When BaSnN2 (space group P4/nmm) is calculated with PBEsol, the volume is 18 Å³/atom.
When Ta5Mo intermetallic (space group P4/mmm) is calculated with HSE06, the volume is 18 Å³/atom.
We ran LDA on gold yttrium telluride (AuYTe2) (space group R3m) and found that its volume is 31 Å³/atom.
We ran EAM (force field) on PdAu3 intermetallic (space group I4/mmm) and found that its volume is 16 Å³/atom.
We ran rVV10 on P2S (space group C2/m) and found that its volume is 23 Å³/atom.
When CdSc3N (space group Pm-3m) is calculated with SCAN, the volume is 18 Å³/atom.
We ran r2SCAN on hafnium zirconium aluminum carbide (Hf2ZrAlC4) (space group Pmmm) and found that its volume is 12 Å³/atom.
We ran PBEsol on GeSi2 (space group I41/amd) (under an applied pressure of 1.5 GPa) and found that its volume is 20 Å³/atom.
We ran r2SCAN on Au5In intermetallic (space group R32) and found that its volume is 18 Å³/atom.
When SnSi6C (space group P3m1) (under an applied pressure of 5 GPa) is calculated with mBEEF, the volume is 18 Å³/atom.
When potassium palladium sulfide (K2PdS2) (space group Cmc21) is calculated with r2SCAN, the volume is 25 Å³/atom.
When LuNbO4 (space group Cmcm) is calculated with PBEsol, the volume is 15 Å³/atom.
When cobalt silicide (CoSi2) (space group I4/mcm) (under an applied pressure of 1.5 GPa) is calculated with r2SCAN, the volume is 12 Å³/atom. As measured, CoSi2 (Fm-3m) at ambient pressure has a volume of 12.87 Å³/atom (diffraction).
When RbKH2F4 (space group I422) (under an applied pressure of 4 GPa) is calculated with r2SCAN, the volume is 13 Å³/atom.
When L12 MnNi3 (space group Pm-3m) (-0.8% biaxial strain in the (001) plane) is calculated with PBEsol, the volume is 11 Å³/atom. As measured, unstrained MnNi3 (Pm-3m) has a volume of 11.60 Å³/atom (diffraction).
When CaHfIrAl intermetallic (space group F-43m) is calculated with vdW-DF-C09, the volume is 18 Å³/atom.
When cesium rubidium lithium chloride (CsRbLi4Cl6) (space group C2/m) is calculated with PBEsol+D3(BJ), the volume is 22 Å³/atom.
When titanium germanide (Ti2Ge) (space group I4/mcm) is calculated with HSE06, the volume is 16 Å³/atom.
When Sc2FeCuCo4C2 (space group I4/mmm) is calculated with rev-vdW-DF2, the volume is 11 Å³/atom.
When WSCl4 (space group P-1) (under an applied pressure of 1.5 GPa) is calculated with rVV10, the volume is 24 Å³/atom. As measured, WSCl4 (P-1) at ambient pressure has a volume of 26.27 Å³/atom (diffraction).
When SiN2 (space group Pa-3) is calculated with SCAN, the volume is 7 Å³/atom.
When TaRh2 intermetallic (space group Cmmm) is calculated with GAM, the volume is 15 Å³/atom.
We ran LDA on Hf2TiMnAl3 (space group P6mm) (remark: doubtful) and found that its volume is 16 Å³/atom.
When MoPt2 intermetallic (space group Immm) (-1% axial strain in the [010] direction) is calculated with r2SCAN, the volume is 15 Å³/atom. Measurements on unstrained MoPt2 (Immm) find a volume of 15.06 Å³/atom (diffraction).
When VMnAl2 (space group F-43m) (-2% uniaxial strain along [110]) is calculated with PET-OMat-S (machine-learned potential), the volume is 13 Å³/atom.
When α-LiAlO2 (space group R-3m) is calculated with LDA, the volume is 8 Å³/atom. Experiment gives LiAlO2 (P41212) a volume of 10.52 Å³/atom (diffraction).
We ran PBEsol on magnesium tin lead telluride (MgSnPbTe3) (space group Imm2) and found that its volume is 30 Å³/atom.
When NbS2IBr (space group P-1) is calculated with rVV10, the volume is 27 Å³/atom.
When barium thallium niobium oxide (Ba2TlNbO6) (space group Fm-3m) is calculated with SCAN, the volume is 15 Å³/atom.
When K2CdSiTe4 (space group I-42m) is calculated with WC, the volume is 32 Å³/atom.
When aluminum lead telluride (AlPbTe3) (space group P-31m) is calculated with rVV10, the volume is 33 Å³/atom.
We ran PET-OMAD-S (machine-learned potential) on wurtzite InP (space group P63mc) and found that its volume is 25 Å³/atom. In experiments on InP (F-43m), the volume is 25.41 Å³/atom (diffraction).